{"formula": "yttrium hexaboride (YB6)", "sg": "Pm-3m, no. 221", "xc": "BLYP", "lattice parameter a [angstrom]": 4.122, "measured": "a = 4.102 Å (CaB6 type, polycrystal, prepared by borothermal method)"}
{"formula": "inverse spinel magnesium ferrite", "sg": "Imma, no. 74", "xc": "vdW-DF3-opt2", "formation energy from the elements [eV atom⁻¹]": -1.88, "measured": "MgFe2O4 (Fd-3m): formation enthalpy -341.4 kcal/mol (298 K)"}
{"formula": "monazite-type cerium orthophosphate", "xc": "hybrid DFT (HSE06)", "elastic tensor component C33 [GPa]": 168, "elastic tensor component C44 [GPa]": 50.8, "elastic tensor component C66 [GPa]": 47.6}
{"formula": "antifluorite lithium sulphide", "xc": "vdW-DF2", "atomic volume [Å^3/atom]": 15.8, "measured": "volume 15.62 Å³/atom (diffraction)"}
{"formula": "zircon-type dysprosium vanadate", "xc": "hybrid DFT (HSE06)", "lattice parameter a [angstrom]": 7.127, "lattice constant c [angstrom]": 6.253, "measured": "a = 7.143, c = 6.313 Å (diffraction)"}
{"formula": "mercurous sulphate (Hg2SO4)", "sg": "P2/c, no. 13", "xc": "vdW-DF3-opt2", "lattice parameter a [angstrom]": 6.313, "lattice parameter b [angstrom]": 4.445, "lattice constant c [angstrom]": 8.471, "lattice angle β [deg]": 92.37, "measured": "a = 6.28, b = 4.427, c = 8.367 Å (X-ray diffraction, on the paper's own axes)"}
{"formula": "CeNiC2", "sg": "Amm2", "xc": "r2SCAN+D4", "elastic tensor component C33 [GPa]": 256, "elastic tensor component C44 [GPa]": 119, "elastic tensor component C66 [GPa]": 76.1}
{"formula": "pyrite-type MnSe2", "sg": "Pa-3", "case": "on the r2SCAN structure", "xc": "HISS", "calculated bandgap [eV]": 2.09}